Simulation summary

MACE-MPA-0 (machine-learned potential) gives tetragonal Ba1 O2 Sn1 Te1 in P4/mmm, #123 a compression modulus of 60 GPa.
PET-OMat-S (machine-learned potential) gives monoclinic Ge1 Pt1 Si3 Ti3 in Pm, #6 a compression modulus of 124 GPa.
PET-OMat-S (machine-learned potential) gives tetragonal Pt1 W1 in P4/nmm, #129 a compression modulus of 252 GPa.
PET-OMAD-S (machine-learned potential) gives MoWO5 in Amm2 a compression modulus of 228 GPa.
PET-OMAD-S (machine-learned potential) gives Zr4CdAlC2 in P-6m2 a compression modulus of 103 GPa.
MACE-MPA-0 (machine-learned potential) predicts that tetragonal Nb1 O6 Sn1 Sr2 in P4/mmm, #123 has a compression modulus of 132 GPa.
DFT-PBEsol gives Sc3InN4 in Pm-3m a compression modulus of 206 GPa.
vdW-DF-cx gives cubic TiO2 in Fm-3m, #225 a compression modulus of 264 GPa. In experiments on TiO2 (rutile, P42/mnm), the bulk modulus is 216 GPa (isothermal).
PET-MAD-S 1.6 (machine-learned potential) predicts that cubic O4 Si1 Zr1 in F-43m, #216 has a compression modulus of 105 GPa. When O4 Si1 Zr1 (zircon, I41/amd) is measured, the bulk modulus is 227 GPa (single crystal, linear P-V fit, static compression XRD).
DFT-PBEsol gives L12 NbRh3 a compression modulus of 284 GPa.
PET-OMAD-S (machine-learned potential) gives trigonal ordered In0.5Ga0.5As0.5Sb0.5 in P3m1, #156 a compression modulus of 51 GPa.
rigid-ion Morse (force field) gives MgTiO3 in C2/m (remark: doubtful: it relaxed to a cell whose proportions differ from the given one's by over 8%) a compression modulus of 99 GPa. Measurements on MgTiO3 (R-3) find a bulk modulus of 161 GPa (single crystal, high-pressure single-crystal X-ray diffraction).
PET-OMat-S (machine-learned potential) gives orthorhombic ordered Zr0.5Ti0.5C in Pmmn, #59 a compression modulus of 224 GPa.
MACE-MPA-0 (machine-learned potential) predicts that monoclinic Si2 Ta1 Ti1 in P21/m, #11 has a compression modulus of 171 GPa.
PET-OMat-S (machine-learned potential) predicts that tetragonal Fe6 Ni5 Pt1 in P4/mmm, #123 has a compression modulus of 99 GPa.
DFT-PBEsol gives ZrNbNO3 in P21 a compression modulus of 220 GPa.
rigid-ion Morse (force field) gives MgCoO2 in P3m1 (remark: not the ground state) a compression modulus of 117 GPa.
DFT-PBEsol predicts that tetragonal ordered Ba0.5Sr0.5TiO3 in P4/mmm, #123 has a compression modulus of 182 GPa.
PET-OMAD-S (machine-learned potential) predicts that Hf2NbMoN4 in P-6m2 has a compression modulus of 275 GPa.
MACE-MPA-0 (machine-learned potential) predicts that tetragonal Ga1 N4 Sc2 Y1 in I4/mmm, #139 has a compression modulus of 176 GPa.
PET-OMat-S (machine-learned potential) gives trigonal Al3 P1 Sb2 in P3m1, #156 a compression modulus of 56 GPa.
MACE-MPA-0+D3(BJ) (machine-learned potential) gives monoclinic Ga6 S1 Se5 in Cm, #8 a compression modulus of 38 GPa.
DFT-PBEsol gives TiIrCo2 in P4/mmm a compression modulus of 269 GPa.
DFT-PBEsol predicts that hexagonal Nb1 P1 in P63/mmc, #194 has a compression modulus of 199 GPa. Measurements on Nb1 P1 (I41md) find a bulk modulus of 207 GPa (synchrotron XRD in a diamond anvil cell).
SevenNet-l3i5 (machine-learned potential) predicts that tetragonal ordered AlTa0.5Nb0.5O4 in I-4, #82 has a compression modulus of 221 GPa.
DFT-PBEsol predicts that delafossite AgInO2 in R-3m, #166 has a compression modulus of 124 GPa.
MACE-MPA-0 (machine-learned potential) predicts that orthorhombic Bi1 Nb1 O7 Y2 in Imma, #74 has a compression modulus of 149 GPa.
PET-MAD-S 1.6 (machine-learned potential) predicts that tetragonal ordered Sn0.0625Ge0.0625Si0.875 in P-42m, #111 has a compression modulus of 82 GPa.
DFT-PBEsol gives rhombohedral ordered Sr0.5Ca0.5 in R-3m, #166 a compression modulus of 14 GPa.
SevenNet-0 (machine-learned potential) predicts that orthorhombic ordered InP0.25As0.25Sb0.5 in Aem2, #39 has a compression modulus of 41 GPa.
PET-OMat-S (machine-learned potential) predicts that La2CrFeO6 in Fm-3m (remark: not the ground state) has a compression modulus of 50 GPa.
PET-MAD-S 1.6 (machine-learned potential) predicts that cubic B6 La1 in Pm-3m, #221 has a compression modulus of 126 GPa. Measurements on B6 La1 (Pm-3m) find a bulk modulus of 173 GPa (CaB6 type).